Simulation summary

formula; space group; case; functional; remark; result; expt.
ZnMg₃O₄; Pmm2; F substituting for O (site 3 of 4), 1 out of 16; DFT (PBEsol); -; "lattice constant a 3.524 Å; unit-cell parameter b 4.235 Å; cell parameter along the c axis 6.094 Å; average nearest-neighbor distance at the 5-coordinate dopant site 2.198 Å; change in cell volume per atom 2.213 %"; -
Te₄S₅; P1; -; DFT (PBEsol); -; "G_H 11.15 GPa; Young's modulus E in the Hill approximation 28.35 GPa; Hill-averaged Poisson ratio 0.272"; -
β-NiAs₂(001) surface; -; 8.8 Å thick film; DFT (PBE); -; WF 4.79 eV; -
SnVSe₂S₂; -; two-dimensional crystal; DFT (PBE); -; WF 5.55 eV; -
Sn₃CSi₈; Cm; -; DFT (r2SCAN); doubtful: it includes the strain energy of another functional's geometry; enthalpy of mixing ΔH_mix from the Cm end members SnSi₂ and CSi₂ 14.89 meV per atom; -
WN; P6₃mc; O substituting for N, 1 out of 18; DFT (PBE); -; near-Fermi-level density of states (DOS, window half-width ≈ 0.4 eV) 0.649 states/eV per atom; -
Al₂CaSi₂; P3̄m1; Ga substituting for Al, 16.7% Ga doping; RPBE; -; near-Fermi-level density of states (DOS, window half-width ≈ 0.4 eV) 0.144 states/eV per atom; -
ZnCd₃Se₄; P3m1; Ag substituting for Cd (site 1 of 3), 1 out of 12; DFT (PBEsol); -; "lattice constant a 4.181 Å; cell parameter along the c axis 13.92 Å; average nearest-neighbor distance at the 4-coordinate dopant site 2.564 Å; change in cell volume per atom -0.831 %"; -
Al₂CuCo(010) surface; Pmn2₁; 9.4 Å thick film; DFT (PBE); doubtful: it includes the strain energy of another functional's geometry; surface formation energy 1.45 J m⁻²; -
TiZr₂HfO₈; I4̄; neutral Zr vacancy (4-fold site), periodic cell with 24 atoms; DFT (r2SCAN); -; "computed maximum gap around the Fermi energy 3.424 eV; computed ε(lowest unoccupied) − ε(highest occupied) 3.424 eV"; -
scotlandite (PbSO₃); -; (010) surface, 8.0 Å thick film; DFT (PBEsol); -; surface formation energy 0.43 J m⁻²; -
L10-ordered GaMn(110) surface; -; 7.6 Å thick film; DFT (PBEsol); -; WF 4.55 eV; -
Ca2CuO2Cl2; I4/mmm; (100) surface, 5.7 Å film; DFT (PBEsol); -; computed E_g 0.00 eV; bulk Ca2CuO2Cl2 (I4/mmm): band gap 2.0 eV (single crystal, 77 K, scanning tunnelling spectroscopy)
rhombohedral Sb₂Se₃; -; neutral Cu interstitial, periodic cell with 35 atoms; PBE+D3(BJ); -; largest host-atom relaxation distance 0.209 Å; -
ZrP₂(010) surface; Pnma; 5.3 Å thick film; optB88-vdW; -; conduction band minimum below the vacuum level 4.09 eV; -
Ti₃HfLa₄O₁₄; R3̄m; -; DFT (PBE); -; E_f -3.36 eV atom⁻¹; -
ZrHfSeS₅; -; two-dimensional crystal; SCAN; doubtful: it includes the strain energy of another functional's geometry; E_f -1.39 eV atom⁻¹; -
Ge₄S₂SeTe(010) surface; Cm; 9.9 Å thick film; DFT (PBEsol); -; surface formation energy 0.35 J m⁻²; -
Ru₂YSi₂; I4/mmm; Ca substituting for Y, 1 out of 5; DFT (PBE); doubtful: it includes the strain energy of another functional's geometry; substitution energy E_sub 1.07 eV; -
TiMg₂SiO₆; R3; neutral Mg vacancy (site 2 of 2), periodic cell with 40 atoms; DFT (PBE); -; "computed maximum gap around the Fermi energy 3.237 eV; computed ε(lowest unoccupied) − ε(highest occupied) 0.000 eV"; -
L12 Al₃Hf(111) surface; Pm3̄m; 7.0 Å thick film; DFT (r2SCAN); -; WF 4.53 eV; -
Sn3S2Se4; C2/m; sheet, 1 layer; PET-OMat-S (machine-learned potential); doubtful: it includes the strain energy of another functional's geometry; E_f -0.35 eV atom⁻¹; -
NbTe₄(110) surface; P4/mcc; 13.8 Å thick film; PET-MAD-S 1.6 (machine-learned potential); -; surface formation energy 0.06 J m⁻²; -
MoOSe; P213; (001) surface, 5.6 Å film; DFT (PBEsol); doubtful: the cells may differ in a second way, such as a distortion that only some of them made, so their differences needn't come from the stated change; "nearest-neighbor distance averaged over all atoms 2.107 Å; extent of the slab's atomic coordinates along the surface normal 3.944 Å; minimum interatomic distance 1.846 Å"; -